Within r²SCAN, Ti5SbP2 in I4/mcm is found to have a lattice constant a of 6.546 Å and a lattice constant c of 11.81 Å.
In experiments on RbEuO2 (R-3m), a = 3.572, c = 19.53 Å (diffraction). Within GGA-PBEsol, RbEuO2 in R-3m is found to have a lattice constant a of 3.544 Å and a lattice constant c of 19.31 Å.
Within r²SCAN, Zn incorporated on the Al sublattice (Zn_Al) (3-fold site) in LaRhAl5 in P4/mmm (site fraction 1/20) is found to have a lattice constant a of 4.362 Å, a lattice constant c of 7.115 Å, a mean distance from the doped site to its 3 nearest neighbours of 2.629 Å and a change in volume per atom of 0.139 %.
Within rVV10, P substituting for Te (site 3 of 3) in SnPt3S5Te3 in P1 (1 in 6) is found to have a lattice constant a of 3.824 Å, a lattice constant b of 6.579 Å, a lattice constant c of 11.33 Å, a mean distance from the doped site to its 3 nearest neighbours of 2.448 Å and a change in volume per atom of -3.264 %.
Within HSE, vanadium incorporated on the Mo sublattice (site 1 of 2) in lithium aluminum molybdate in P-1 (site fraction 1/8) is found to have a lattice constant a of 6.592 Å, a lattice constant b of 7.020 Å, a lattice constant c of 7.238 Å, a mean distance from the doped site to its 4 nearest neighbours of 1.712 Å and a change in volume per atom of -0.898 %.
Within r²SCAN, Zn incorporated on the In sublattice (Zn_In) in CuInSiTe4 in I-4 (site fraction 1/5) is found to have a lattice constant a of 6.183 Å, a lattice constant c of 11.38 Å, a mean distance from the doped site to its 4 nearest neighbours of 2.656 Å and a change in volume per atom of -1.829 %.
Ga incorporated on the Ge sublattice (Ga_Ge) in Heusler FeCo2Ge in Fm-3m (site fraction 1/8) was studied in r²SCAN, where its lattice constant a equals 5.697 Å, its mean distance from the doped site to its 8 nearest neighbours equals 2.484 Å and its change in volume per atom equals -0.330 %.
Within r²SCAN, Pb incorporated on the P sublattice (Pb_P) in skutterudite iridium triphosphide (site fraction 1/24) is found to have a lattice constant a of 8.111 Å, a mean distance from the doped site to its 4 nearest neighbours of 2.564 Å and a change in volume per atom of 2.532 %.
HfNb2Ti3C6 in C2/m was studied in r²SCAN, where its lattice constant a equals 5.442 Å, its lattice constant b equals 9.419 Å and its lattice constant c equals 5.417 Å.
Within r²SCAN, Mo incorporated on the Ru sublattice (Mo_Ru) (8-fold site) in V4Ru3Co in P4/mmm (site fraction 1/12) is found to have a lattice constant a of 2.990 Å, a lattice constant c of 11.73 Å, a mean distance from the doped site to its 8 nearest neighbours of 2.578 Å and a change in volume per atom of 0.152 %.
RbAu2PSe4 in I222 was studied in r²SCAN, where its lattice constant a equals 6.433 Å, its lattice constant b equals 8.328 Å and its lattice constant c equals 8.867 Å.
V3Ag2 in I4/mmm was studied in r²SCAN, where its lattice constant a equals 3.017 Å, its lattice constant c equals 16.37 Å, its density equals 8.213 g/cm³, its mean distance to the nearest neighbour equals 2.626 Å and its shortest distance between two atoms equals 2.513 Å.
PdAu7 in Fm-3m was studied in r²SCAN, where its lattice constant a equals 8.190 Å.
Within r²SCAN, Y4Ir3Au in P4/mmm is found to have a lattice constant a of 3.409 Å, a lattice constant c of 14.27 Å, a density of 11.31 g/cm³, a mean distance to the nearest neighbour of 2.968 Å and a mean distance from Au to its 14 nearest neighbours of 3.273 Å.
Within r²SCAN, Ga incorporated on the Mg sublattice (Ga_Mg) in MgCu2Zn4 in I4/mmm (site fraction 1/4) is found to have a lattice constant a of 6.359 Å, a lattice constant c of 4.914 Å, a mean distance from the doped site to its 20 nearest neighbours of 3.121 Å and a change in volume per atom of -0.021 %.
Fe substituting for Si in Ir2Si in Pnma (1 in 8) was studied in r²SCAN, where its lattice constant a equals 5.265 Å, its lattice constant b equals 3.997 Å, its lattice constant c equals 7.678 Å, its mean distance from the doped site to its 7 nearest neighbours equals 2.533 Å and its change in volume per atom equals 0.146 %.